DFT results

At the MACE-MPA-0 (machine-learned potential) level, NiPdAg3 [P2/m] (at 8 GPa) (remark: without LO-TO splitting) shows a top optical phonon of 232 cm-1.

At the r²SCAN level, ZrHfLa2O7 [Cm] (at 5 GPa) (remark: without LO-TO splitting) shows a top optical phonon of 667 cm-1.

At the r²SCAN level, Ga2Al3InN6 [Cm] (-1.5% biaxial strain in the (001) plane) (remark: without LO-TO splitting) shows a top optical phonon of 784 cm-1.

At the rev-vdW-DF2 level, CuLaTe [P-6m2] (remark: without LO-TO splitting) shows a top optical phonon of 169 cm-1.

At the PBEsol level, Mg2SrCs2S4 [C2/m] (+1.6% biaxial strain in the (001) plane) (remark: without LO-TO splitting) shows a top optical phonon of 378 cm-1.

According to PBEsol, Pb4AsI5 [C2/m] (remark: without LO-TO splitting) has a top optical phonon of 146 cm-1.

According to PBEsol+SOC, AlZnHgSc [F-43m] (on the lattice of ScAgZnAl) (remark: without LO-TO splitting) has a top optical phonon of 231 cm-1.

According to PBEsol, Cd3Zn4Se7 [R3m] (+1% biaxial strain in the (0001) plane) (remark: without LO-TO splitting) has a top optical phonon of 234 cm-1.

At the PBEsol level, SnAg2ZnTe4 [I-42m] (remark: without LO-TO splitting) shows a top optical phonon of 186 cm-1.

At the HSE06 level, hexagonal diamond Si (+4.5% shear strain between [1-100] and [0001]) (remark: without LO-TO splitting) shows a top optical phonon of 524 cm-1. In experiments on unstrained Si (4-layer polytype, P63/mmc), the highest zone-centre phonon is 516 cm⁻¹ (powder, Raman at room temperature).

At the r²SCAN level, NiMnTaTi [F-43m] (+1% biaxial strain in the (001) plane) (remark: without LO-TO splitting) shows a top optical phonon of 267 cm-1.

According to PBEsol, In2ScLuN4 [R-3m] (remark: without LO-TO splitting) has a top optical phonon of 586 cm-1.

According to PBEsol, InAl5As6 [P-31m] (-2% uniaxial strain along [1-100]) (remark: without LO-TO splitting) has a top optical phonon of 323 cm-1.

At the PBEsol level, Ru3TaSi2 [P4/mmm] (remark: without LO-TO splitting) shows a top optical phonon of 419 cm-1.

At the HSE06+D3 level, CH4 [C2/c] (remark: without LO-TO splitting) shows a top optical phonon of 3171 cm-1.

According to r²SCAN, Ti2Ba3Se6 [I4/mmm] (on the lattice of Ba3Ti2S6) (remark: without LO-TO splitting) has a top optical phonon of 323 cm-1.

At the r²SCAN level, MoHfZr [P3m1] (remark: without LO-TO splitting) shows a top optical phonon of 178 cm-1.

At the PBEsol level, Si5C [P3m1] (at 4 GPa) (remark: without LO-TO splitting) shows a top optical phonon of 733 cm-1.

According to r²SCAN, Cu4As [I4/m] (-1.2% uniaxial strain along [110]) (remark: without LO-TO splitting) has a top optical phonon of 207 cm-1.

At the PBEsol level, BaFrF3 [R3c] (remark: without LO-TO splitting) shows a top optical phonon of 379 cm-1.

According to PET-OMat-S (machine-learned potential), SnNi2Zr2 [Cmmm] (remark: without LO-TO splitting) has a top optical phonon of 247 cm-1.

At the r²SCAN level, AuSr2O4 [I4/mmm] (on the lattice of Sr2CuO4) (remark: without LO-TO splitting) shows a top optical phonon of 926 cm-1.

At the PET-MAD-S 1.6 (machine-learned potential) level, Cs4Mg2Cd2As3P [Fmm2] (remark: without LO-TO splitting) shows a top optical phonon of 264 cm-1.

At the HSE06 level, Ni2CaSiAs [I4mm] (remark: without LO-TO splitting) shows a top optical phonon of 333 cm-1.